DFT results

ordered NiAs0.5Sb0.5 in P-6m2 was studied in GGA-PBE, where its lattice constant a equals 3.815 Å, its lattice constant c equals 5.113 Å, its density equals 8.091 g/cm³, its mean distance to the nearest neighbour equals 2.494 Å, its shortest distance from As to its first shell of neighbours equals 2.518 Å and its longest distance from As to its first shell of neighbours equals 2.518 Å. LiRh in P-6m2 (-1% biaxial strain in the (0001) plane) was studied in GGA-PBEsol, where its lattice constant a equals 2.609 Å, its lattice constant c equals 4.367 Å, its density equals 7.084 g/cm³, its mean distance to the nearest neighbour equals 2.609 Å, its shortest distance from Rh to its first shell of neighbours equals 2.609 Å and its longest distance from Rh to its first shell of neighbours equals 2.653 Å. Experiment gives unstrained LiRh (WC type, P-6m2) a = 2.649, c = 4.357 Å. Within GGA-PBEsol, Cr2FeCoO6 in R3 (+0.5% biaxial strain in the (11-20) plane) is found to have a lattice constant a of 4.910 Å, a lattice constant c of 13.53 Å, a density of 5.580 g/cm³, a mean distance to the nearest neighbour of 1.917 Å, a shortest distance from Co to its first shell of neighbours of 1.945 Å and a longest distance from Co to its first shell of neighbours of 2.004 Å. Within GGA-PBE, GeSiCSn in R3m (+2.4% biaxial strain in the (10-10) plane) is found to have a lattice constant a of 3.687 Å, a lattice constant c of 39.01 Å, a density of 4.920 g/cm³, a mean distance to the nearest neighbour of 2.192 Å, a shortest distance from Si to its first shell of neighbours of 1.934 Å and a longest distance from Si to its first shell of neighbours of 2.471 Å. Hf2InC MAX phase in P63/mmc was studied in GGA-PBE, where its lattice constant a equals 3.324 Å, its lattice constant c equals 14.88 Å, its density equals 11.29 g/cm³, its mean distance to the nearest neighbour equals 2.493 Å, its shortest distance from C to its first shell of neighbours equals 2.271 Å and its longest distance from C to its first shell of neighbours equals 2.271 Å. Measurements on it find a = 3.309, c = 14.723 Å (powder) and a density of 11.57 g/cm³ (theoretical density from lattice parameters). Within GGA-PBEsol, HfZrTiN3 in Imm2 is found to have a lattice constant a of 3.134 Å, a lattice constant b of 4.439 Å, a lattice constant c of 9.403 Å, a density of 9.129 g/cm³ and a mean distance to the nearest neighbour of 2.187 Å. Y2Ru3Ni in R-3m was studied in GGA-PBEsol, where its lattice constant a equals 5.181 Å, its lattice constant c equals 12.84 Å, its density equals 9.008 g/cm³, its mean distance to the nearest neighbour equals 2.743 Å, its shortest distance from Ni to its first shell of neighbours equals 2.611 Å and its longest distance from Ni to its first shell of neighbours equals 2.611 Å. B4N3P in P-6m2 was studied in PBE+D3(BJ), where its lattice constant a equals 2.724 Å, its lattice constant c equals 13.23 Å, its density equals 2.272 g/cm³ and its mean distance to the nearest neighbour equals 1.572 Å. BaYMnO4 in Pnma was studied in PBE+U, where its lattice constant a equals 6.748 Å, its lattice constant b equals 5.704 Å and its lattice constant c equals 10.04 Å. Within GGA-PBE, Si2CGe in P-4m2 (-2% biaxial strain in the (001) plane) is found to have a lattice constant a of 3.388 Å, a lattice constant c of 5.233 Å, a density of 3.893 g/cm³, a mean distance to the nearest neighbour of 2.062 Å, a shortest distance from Si to its first shell of neighbours of 1.969 Å and a longest distance from Si to its first shell of neighbours of 1.969 Å. Within GGA-PBE, Fe2Co4PbSi in R-3m (+1% biaxial strain in the (0001) plane) is found to have a lattice constant a of 4.080 Å, a lattice constant c of 21.31 Å, a density of 9.446 g/cm³, a mean distance to the nearest neighbour of 2.375 Å, a shortest distance from Si to its first shell of neighbours of 2.254 Å and a longest distance from Si to its first shell of neighbours of 2.465 Å. Within DFT-LDA, SrAgAs in P6_3/mmc is found to have a lattice constant a of 4.439 Å, a lattice constant c of 8.168 Å, a density of 6.442 g/cm³, a mean distance to the nearest neighbour of 2.801 Å, a shortest distance from As to its first shell of neighbours of 2.563 Å and a longest distance from As to its first shell of neighbours of 2.563 Å. In experiments on it, a = 4.529, c = 8.291 Å (diffraction).